DFT results

Q: What does DFT-HSE06 give for BiAlTeO₆ (No. 149)?
A: The V/N is 12.4 Å³ per atom.

Q: What does r²SCANh give for stannite Cu₂ZnSnS₄?
A: The V/N is 19.8 Å³ per atom.
When Cu2ZnSnS4 (I-4) is measured, the volume is 20.02 Å³/atom (293 K, diffraction).

Task: estimate the DFT-r2SCAN result for Fe₄Ni₅ (No. 139).
Answer: V/N 11.1 Å³ per atom

Q: What does DFT-r2SCAN give for HfZr7O16 (P1)?
A: The V/N is 11.4 Å³ per atom.